When wurtzite InP (P6_3mc) is calculated with r²SCAN+D3(BJ), the V/N is 25 A^3/atom. In experiments on InP (F-43m), the volume is 25.41 Å³/atom (diffraction). We ran r²SCAN on Ta3V (Cmmm) and found that its V/N is 17 A^3/atom. We ran GGA-PBE on Li4MnSb2 (I4/mcm) and found that its V/N is 20 A^3/atom. We ran LAK on K2TaNbO6 (Fm-3m) and found that its V/N is 13 A^3/atom. When RuSe2 (Pa-3) is calculated with GGA-PBEsol, the V/N is 17 A^3/atom. In the lab, it shows a volume of 17.41 Å³/atom (diffraction). When Sc4Al3Ru (Im-3m) is calculated with PET-OMat-S (machine-learned potential), the V/N is 18 A^3/atom. We ran PET-OMAD-S (machine-learned potential) on AgSn2 (P6/mmm) and found that its V/N is 23 A^3/atom. When GeSi2N4 (P21/m) (+1% biaxial strain in the (010) plane) is calculated with GGA-PBEsol, the V/N is 11 A^3/atom. We ran PET-OMat-S (machine-learned potential) on Zn4S3Se (P3m1) (ε_[11-20] = -1%, uniaxial) and found that its V/N is 21 A^3/atom. We ran PET-OMAD-S (machine-learned potential) on Ba3WS6 (Fm-3m) (at 1.5 GPa) and found that its V/N is 28 A^3/atom. We ran optB86b-vdW on GeO (P4/nmm) and found that its V/N is 14 A^3/atom. When HfTiO4 (P-42_1m) ((001) plane strained biaxially by +1.2%) is calculated with SevenNet-0 (machine-learned potential), the V/N is 12 A^3/atom. We ran PBE+D3(BJ) on AlBNAs (P-6m2) (+1% biaxial strain in the (0001) plane) and found that its V/N is 15 A^3/atom. We ran r²SCAN on Cs2SnBr3I3 (R3m) ((11-20) plane strained biaxially by +2%) and found that its V/N is 43 A^3/atom. We ran PET-MAD-S 1.6+D3(BJ) (machine-learned potential) on GaAl3N4 (Pm) and found that its V/N is 11 A^3/atom. We ran PBE+D3(BJ) on P2OSe2 (P4/nmm) and found that its V/N is 16 A^3/atom. When Pd3Au3Sn2 (Pmm2) is calculated with GGA-PBE, the V/N is 18 A^3/atom. When Ba3Ti2SnO9 (Cmmm) (5 GPa) is calculated with PBEsol+U, the V/N is 13 A^3/atom. When perovskite-type ScRh3B is calculated with GGA-PBE, the V/N is 14 A^3/atom. In the lab, it shows a volume of 13.56 Å³/atom (diffraction). When HfZrNb2O8 (Pmm2) is calculated with GGA-PBEsol, the V/N is 11 A^3/atom. When sigma-Ta2Al (P4_2/mnm) (ε_[110] = +1%, uniaxial) is calculated with MACE-MPA-0 (machine-learned potential), the V/N is 17 A^3/atom. We ran GGA-PBEsol on K2ZrO3 (Pnma) and found that its V/N is 18 A^3/atom. In experiments on K2ZrO3 (Pnma), the volume is 18.20 Å³/atom (diffraction). When SrGe2 (P6/mmm) is calculated with LDA, the V/N is 24 A^3/atom. Measurements on SrGe2 (P-3m1) find a volume of 25.11 Å³/atom (diffraction). When GaAl5As6 (Pmm2) ((001) plane strained biaxially by +3%) is calculated with GFN1-xTB (tight binding), the V/N is 23 A^3/atom. When AuO2 (Cmcm) is calculated with rVV10, the V/N is 14 A^3/atom. When Hf2WVO8 (Cmmm) ((100) plane strained biaxially by +1%) is calculated with r²SCAN, the V/N is 12 A^3/atom. We ran PET-OMat-S (machine-learned potential) on HgGa2As2 (Cmmm) and found that its V/N is 22 A^3/atom. We ran GGA-PBE on TaVN2 (P-6) (ε_[1-100] = -1.5%, uniaxial) and found that its V/N is 10 A^3/atom. When HfW2Ti5C8 (C2/m) is calculated with GGA-PBE, the V/N is 11 A^3/atom. When TaNbCo4 (R-3m) is calculated with MACE-MPA-0 (machine-learned potential), the V/N is 13 A^3/atom. When TlKMnF4 (I4mm) is calculated with GGA-PBEsol, the V/N is 17 A^3/atom. We ran EAM (force field) on FeCoPt (Imm2) and found that its V/N is 12 A^3/atom.